PBE predicts that MgPbSSe (R3m) (-0.8% biaxial strain in the (11-20) plane) has a lattice constant a of 4.019 Å, a c-axis lattice parameter of 20.13 Å, a mass density of 6.016 g/cm³, an average nearest-neighbor distance of 2.769 Å, a shortest Se–neighbor distance in the first coordination shell of 2.780 Å and a maximum first-shell Se–neighbour separation r_max of 3.030 Å.
PBE predicts that GeTaCSn (No. 25) has a lattice constant a of 3.325 Å, a unit cell dimension b of 3.755 Å, a c-axis lattice parameter of 6.405 Å, a mass density of 7.980 g/cm³ and an average nearest-neighbor distance of 2.255 Å.
PBE gives AgCu5Sn2 (No. 38) a lattice constant a of 4.375 Å, a unit cell dimension b of 5.760 Å, a c-axis lattice parameter of 9.851 Å, a mass density of 8.870 g/cm³ and an average nearest-neighbor distance of 2.681 Å.
PBE+D3(BJ) gives Ga2AlB3N6 (No. 38) a lattice constant a of 6.592 Å, a unit cell dimension b of 2.779 Å, a c-axis lattice parameter of 15.18 Å, a mass density of 3.379 g/cm³, an average nearest-neighbor distance of 1.567 Å and a shortest Al–neighbor distance in the first coordination shell of 1.704 Å.
PBE gives TiTa2NbC4 (No. 10) (+1.6% uniaxial strain along [010]) a lattice constant a of 5.429 Å, a unit cell dimension b of 3.196 Å, a c-axis lattice parameter of 5.435 Å, a mass density of 10.30 g/cm³, an average nearest-neighbor distance of 2.216 Å and a shortest C–neighbor distance in the first coordination shell of 2.208 Å.
Measurements on IrTe2 (P-3m1) find a = 3.928, c = 5.405 Å (powder) and a density of 10.3 g/cm³ (X-ray density). PBE+D3(BJ) gives trigonal iridium ditelluride a lattice constant a of 3.938 Å, a c-axis lattice parameter of 5.292 Å, a mass density of 10.46 g/cm³ and an average nearest-neighbor distance of 2.657 Å.
PBE predicts that AuCo4AlS8 (No. 216) (at 4 GPa) has a lattice constant a of 9.570 Å, a mass density of 5.428 g/cm³, an average nearest-neighbor distance of 2.242 Å and a mean Al-site bond distance (CN = 4) of 2.284 Å.
In experiments on PbF2 (phase not stated), the density is 8.45 g/cm³. r²SCAN predicts that PbF2 (lead fluoride) (No. 92) has a lattice constant a of 5.109 Å, a c-axis lattice parameter of 8.110 Å, a mass density of 7.694 g/cm³ and an average nearest-neighbor distance of 2.325 Å.
r²SCAN+D3(BJ) gives BiGaSe2Te (P3m1) (at 1.5 GPa) a lattice constant a of 3.986 Å, a c-axis lattice parameter of 28.35 Å, a mass density of 7.206 g/cm³, an average nearest-neighbor distance of 2.785 Å, a shortest Ga–neighbor distance in the first coordination shell of 2.571 Å and a maximum first-shell Ga–neighbour separation r_max of 2.868 Å.
PBEsol gives Ti4AlSiC2 (No. 6) (at 10 GPa) a lattice constant a of 4.641 Å, a unit cell dimension b of 2.953 Å, a c-axis lattice parameter of 7.272 Å, a mass density of 4.543 g/cm³, an average nearest-neighbor distance of 2.131 Å and a shortest C–neighbor distance in the first coordination shell of 2.017 Å.
PBEsol predicts that Sn3GeSi8 (No. 8) (+2% uniaxial strain along [010]) has a lattice constant a of 14.94 Å, a unit cell dimension b of 4.112 Å, a c-axis lattice parameter of 9.635 Å, a mass density of 3.816 g/cm³, an average nearest-neighbor distance of 2.426 Å and a shortest Sn–neighbor distance in the first coordination shell of 2.547 Å.
PBEsol predicts that ordered Cd0.75Hg0.25Te (No. 8) has a lattice constant a of 15.23 Å, a unit cell dimension b of 4.600 Å, a c-axis lattice parameter of 7.957 Å, a mass density of 6.342 g/cm³, an average nearest-neighbor distance of 2.812 Å and an angle β between the conventional lattice vectors a and c of 100.1 deg.
PBEsol predicts that MnFePtNi5 (No. 123) has a lattice constant a of 3.587 Å, a c-axis lattice parameter of 7.082 Å, a mass density of 10.92 g/cm³ and an average nearest-neighbor distance of 2.474 Å.
PBE gives Ge2SeTe (R-3m) (at 1.5 GPa) a lattice constant a of 4.096 Å, a c-axis lattice parameter of 20.00 Å, a mass density of 6.032 g/cm³, an average nearest-neighbor distance of 2.863 Å, a shortest Te–neighbor distance in the first coordination shell of 2.958 Å and a maximum first-shell Te–neighbour separation r_max of 2.958 Å.
PBE predicts that NdMn2AlSn (No. 129) has a lattice constant a of 4.529 Å and a c-axis lattice parameter of 10.39 Å.
PBEsol predicts that a sheet of Zr2WTiSe8 has a lattice constant a of 7.062 Å, a unit cell dimension b of 12.25 Å, an average nearest-neighbor distance of 2.572 Å and a z_max − z_min of the atomic positions of 3.295 Å.